Calculated properties

compound & symmetry & system & experimental value & method & remark & average volume per atom [Å³ per atom] \\
\hline
Mn-Pt compound Mn$_3$Pt & P-4m2, no. 115 & uniaxial [100] strain of -1.6% & unstrained Mn3Pt (Pm-3m): volume = 14.08 Å³/atom (diffraction) & SevenNet-0 (machine-learned potential) & - & 12.7 \\
H2MnO2 & C2/m & -1% biaxial strain in the (001) plane & unstrained H2MnO2 (P-3m1): volume = 8.20 Å³/atom (300 K, diffraction) & rev-vdW-DF2 & - & 8.7 \\
HgMn3Se3Te & P3m1 & - & - & GGA-PBEsol & not the ground state & 26.8 \\
Hg2Zn3Se4Te & R3m & at 2 GPa & - & Stillinger-Weber (force field) & - & 25.2 \\
Fe-Hg compound Fe$_5$Hg & Cmmm, no. 65 & - & - & HSE & - & 14.0 \\
ordered Sr$_{0.25}$Ca$_{0.75}$Po & Pm-3m, no. 221 & (110) in-plane biaxial strain of +1% & - & HSE & - & 36.8 \\
S & P-1, no. 2 & - & S (Fddd): volume = 25.76 Å³/atom (298 K, diffraction) & rev-vdW-DF2 & - & 25.9 \\
Li2Ba7Cd2P12O40 & P-1 & - & - & MACE-MPA-0 (machine-learned potential) & - & 15.1 \\